DFT results

1. orthorhombic K<sub>2</sub>HfHF<sub>5</sub> (Amm2, orthorhombic), pressure: 8 GPa: DFT (LDA) computed E<sub>g</sub> 5.12 eV
2. Cr3W6Mo2 (C2/m): OFR2 computed E<sub>g</sub> 0.00 eV
3. rhombohedral PbSi<sub>7</sub>C<sub>3</sub>Ge<sub>5</sub> (R3m, rhombohedral), pressure: 8 GPa: GFN1-xTB (tight binding) computed E<sub>g</sub> 0.00 eV
4. tetragonal carbon dioxide (P4<sub>2</sub>/mnm, tetragonal): TASK computed E<sub>g</sub> 9.39 eV
5. rhombohedral BiPTe<sub>3</sub> (R3m, rhombohedral): HISS+SOC computed E<sub>g</sub> 0.25 eV
6. tetragonal Pb<sub>2</sub>AgCuS<sub>2</sub>F<sub>2</sub> (P-4m2, tetragonal): B1WC computed E<sub>g</sub> 2.21 eV
7. trigonal GaSc<sub>3</sub>N<sub>3</sub>As (P3m1, trigonal), in the GaIn<sub>3</sub>N<sub>3</sub>As lattice: DFT-PBEsol computed E<sub>g</sub> 0.00 eV
8. MnFe5PtCo (Amm2), at 7.5 GPa: PBEsol+SOC computed E<sub>g</sub> 0.00 eV
9. ilmenite-type ZnGeO3 (R-3): DD-RSH-CAM computed E<sub>g</sub> 5.83 eV
10. SrCuSeF (P4/nmm), +0.75% biaxial strain in the (001) plane: DFT-HSE06 computed E<sub>g</sub> 2.48 eV [lab value: SrCuSeF (P4/nmm): optical gap = 2.8 eV (at an unstated temperature, by optical transmission, on a film)]
11. CrSe (I-4m2): PBEsol+DMFT computed E<sub>g</sub> 0.00 eV
12. monoclinic Fr<sub>4</sub>Mg<sub>2</sub>TeSe<sub>3</sub> (Cm, monoclinic): DFT-r2SCAN computed E<sub>g</sub> 2.34 eV